Calculated properties

## WSe6ICl6 (space group P-1, triclinic), neutral Se vacancy defect (v(Se)) (site 3 of 3), calculated in a cell of 28 atoms
r2SCAN+D3(BJ) results
DOS near EF (about ±0.4 eV): 0.576 states/eV per atom

## Zr2HfSe2Te4 (space group P1, triclinic), I atom occupying a Te lattice site (I(Te)) (site 1 of 4), 1 out of 16
r2SCAN+D3(BJ) results
DOS near EF (about ±0.4 eV): 0.271 states/eV per atom

## Ni3Mg (space group P-4m2, tetragonal)
hybrid DFT (HSE06) results
DOS near EF (about ±0.4 eV): 0.630 states/eV per atom

## PtRh3Ca2 (space group R-3m, rhombohedral)
hybrid DFT (HSE06) results
DOS near EF (about ±0.4 eV): 0.505 states/eV per atom

## MoVS3Se (space group Pmm2), Bi substituting for S (site 2 of 3), 1 in 12
rVV10 results
DOS near EF (about ±0.4 eV): 0.585 states/eV per atom

## TaNi (space group P4/mmm)
HSEsol results
DOS near EF (about ±0.4 eV): 0.727 states/eV per atom

## Pt14MnNb (space group P4/mmm, tetragonal), neutral Pt vacancy defect (v(Pt)) (site 3 of 5), calculated in a cell of 32 atoms
DFT (r2SCAN) results
DOS near EF (about ±0.4 eV): 1.028 states/eV per atom
spin polarisation of the electronic states near the Fermi level: 5.62 %
maximum local spin moment: 4.177 μB

## Cu3AsSe4 (space group I-42m), Bi substituting for As, 1 in 4
r2SCAN+SOC results
DOS near EF (about ±0.4 eV): 0.416 states/eV per atom

## Al3Cu2La3 (space group P21/m, monoclinic), Zn atom occupying an Al lattice site (Zn(Al)) (9-fold site), 1 out of 12
r2SCAN+SOC results
DOS near EF (about ±0.4 eV): 0.702 states/eV per atom

## AlTa$_{3}$C$_{2}$ (space group #194), substitutional Bi impurity at the Al site, substituted fraction x = 1/8
DFT (r2SCAN) results
DOS near EF (about ±0.4 eV): 0.249 states/eV per atom

## Zn3NbZr4 (space group P4/mmm, tetragonal), Ta atom occupying a Nb lattice site (Ta(Nb)), 1 out of 4
hybrid DFT (HSE06) results
DOS near EF (about ±0.4 eV): 0.669 states/eV per atom

## La4CaTe5 (space group I4/m, tetragonal), neutral C interstitial defect (C(i)), calculated in a cell of 30 atoms
HSE12 results
DOS near EF (about ±0.4 eV): 0.358 states/eV per atom

## AlAuCa (space group Pnma, orthorhombic), neutral antisite Ca on the Au sublattice (Ca(Au)), calculated in a cell of 24 atoms
hybrid DFT (HSE06) results
DOS near EF (about ±0.4 eV): 0.383 states/eV per atom

## Al2CuCo3 (space group P4mm, tetragonal)
AM05 results
DOS near EF (about ±0.4 eV): 0.858 states/eV per atom
spin polarisation of the electronic states near the Fermi level: -32.49 %
maximum local spin moment: 1.330 μB

## AlIn6P3As4 (space group Cm, monoclinic), S atom occupying an As lattice site (S(As)) (site 4 of 4), 1 out of 12
hybrid DFT (HSE06) results
DOS near EF (about ±0.4 eV): 0.318 states/eV per atom

## InPt2Mg (space group P4/mmm, tetragonal), Ag atom occupying a Pt lattice site (Ag(Pt)), 1 out of 16
DFT-PBEsol results
DOS near EF (about ±0.4 eV): 0.325 states/eV per atom

## PbY3C (space group Pm-3m, cubic), Ge atom occupying a Pb lattice site (Ge(Pb)), 1 out of 8
DFT (r2SCAN) results
DOS near EF (about ±0.4 eV): 0.421 states/eV per atom

## Cu2Pt7Ca3 (space group C2/m, monoclinic), neutral Ca vacancy defect (v(Ca)) (16-fold site), calculated in a cell of 36 atoms
DFT-PBEsol results
DOS near EF (about ±0.4 eV): 0.531 states/eV per atom

## Al5Ti (space group Cmmm, orthorhombic)
AM05 results
DOS near EF (about ±0.4 eV): 0.601 states/eV per atom

## Fe3Ge (space group Pm-3m)
DFT-PBEsol results
DOS near EF (about ±0.4 eV): 0.932 states/eV per atom
spin polarisation of the electronic states near the Fermi level: -52.20 %
maximum local spin moment: 2.142 μB
measured: ordered moment = 2.2 μB (for Fe, magnetization and Mossbauer spectroscopy)

## Bi3RhMn (space group C2/m, monoclinic), Re atom occupying a Mn lattice site (Re(Mn)) (10-fold site), 1 out of 6
DFT (r2SCAN) results
remark: doubtful
DOS near EF (about ±0.4 eV): 0.487 states/eV per atom
spin polarisation of the electronic states near the Fermi level: -8.20 %
total magnetic moment per cell: 19.39 μB
maximum local spin moment: 4.298 μB

## Pt3SnZrSe10 (space group P3m1, trigonal), Br atom occupying a Se lattice site (Br(Se)) (site 7 of 10), 1 out of 30
GFN1-xTB (tight binding) results
DOS near EF (about ±0.4 eV): 0.403 states/eV per atom

## Si8C7Ge (space group Pmm2, orthorhombic), neutral C vacancy defect (v(C)) (site 3 of 5), calculated in a cell of 32 atoms
DFT (r2SCAN) results
DOS near EF (about ±0.4 eV): 0.089 states/eV per atom

## Ti3Hf2C4 (space group C2/m, monoclinic), Si atom occupying a C lattice site (Si(C)) (next to 1 Hf and 5 Ti), 1 out of 12
HISS results
DOS near EF (about ±0.4 eV): 0.211 states/eV per atom

## NbTaTi2C4 (space group P4mm, tetragonal)
optB88-vdW results
DOS near EF (about ±0.4 eV): 0.289 states/eV per atom

## Al7Ag (space group P4/mmm, tetragonal), neutral Al self-interstitial (Al(i)), calculated in a cell of 32 atoms
r2SCAN-L results
DOS near EF (about ±0.4 eV): 0.358 states/eV per atom

## GaPtZr (space group P-62c, hexagonal)
DFT-PBEsol results
DOS near EF (about ±0.4 eV): 0.404 states/eV per atom

## InZnLa (space group P31m, trigonal), Cd atom occupying a Zn lattice site (Cd(Zn)) (next to 3 In and 6 La), 1 out of 9
vdW-DF3-opt1 results
DOS near EF (about ±0.4 eV): 0.700 states/eV per atom

## Al4Pd2RuLa (space group R-3m, rhombohedral), neutral antisite Pd on the Al sublattice (Pd(Al)) (13-fold site), calculated in a cell of 32 atoms
HSEsol results
DOS near EF (about ±0.4 eV): 0.306 states/eV per atom

## Chevrel phase Mo6CaS8
DFT (LDA) results
DOS near EF (about ±0.4 eV): 0.543 states/eV per atom

## Al7Rh2Ru5 (space group P2/m, monoclinic), Ag atom occupying a Ru lattice site (Ag(Ru)) (site 2 of 3), 1 out of 10
r2SCAN+SOC results
DOS near EF (about ±0.4 eV): 0.463 states/eV per atom

## Fe3Mg2P (space group R-3m, rhombohedral), neutral P vacancy defect (v(P)), calculated in a cell of 24 atoms
mBEEF results
remark: not the ground state
DOS near EF (about ±0.4 eV): 0.696 states/eV per atom
spin polarisation of the electronic states near the Fermi level: -46.86 %
total magnetic moment per cell: 27.68 μB
maximum local spin moment: 2.650 μB